{"formula": "(0 0 1) cubic dizirconium carbide surface", "case": "9.3 Å thick", "xc": "r2SCAN+SOC", "near-Fermi-level density of states (DOS, window half-width ≈ 0.2 eV) [states/eV per atom]": 0.492}
{"formula": "(1 0 0) SnIrBaGe surface", "sg": "P4/nmm", "case": "10.5 Å thick", "xc": "HSE06", "near-Fermi-level density of states (DOS, window half-width ≈ 0.2 eV) [states/eV per atom]": 0.345}
{"formula": "Rh4WMg3", "sg": "I4/mmm", "xc": "r2SCAN+D3(BJ)-ATM", "near-Fermi-level density of states (DOS, window half-width ≈ 0.2 eV) [states/eV per atom]": 0.261}
{"formula": "(11-20) Ga2Ni2YMg surface", "sg": "P-3m1", "case": "4.2 Å thick", "xc": "PBEsol", "near-Fermi-level density of states (DOS, window half-width ≈ 0.2 eV) [states/eV per atom]": 0.820}
{"formula": "(11-20) Zn4Pd2Pt3 surface", "sg": "P-3m1", "case": "8.5 Å thick", "xc": "r2SCAN", "near-Fermi-level density of states (DOS, window half-width ≈ 0.2 eV) [states/eV per atom]": 0.313}
{"formula": "L10 NiCo", "xc": "mBEEF", "near-Fermi-level density of states (DOS, window half-width ≈ 0.2 eV) [states/eV per atom]": 0.629, "Fermi velocity averaged over the Fermi surface [10⁵ m/s]": 4.887, "spin polarisation near the Fermi level [%]": -60.19, "maximum site-projected spin moment [μ_B]": 1.918, "experiment": "NiCo (alloy, Fm-3m): ordered moment = 1.8 μB (for Co, neutron diffuse scattering)"}
{"formula": "Ag4CuS2", "sg": "R-3m", "xc": "LDA", "remark": "doubtful: the average over energy may be far from the value at the Fermi level itself, and can even change the other way", "near-Fermi-level density of states (DOS, window half-width ≈ 0.2 eV) [states/eV per atom]": 0.337}
{"formula": "Ga2In2Ca", "sg": "I4/mmm", "xc": "r2SCAN", "near-Fermi-level density of states (DOS, window half-width ≈ 0.2 eV) [states/eV per atom]": 0.245}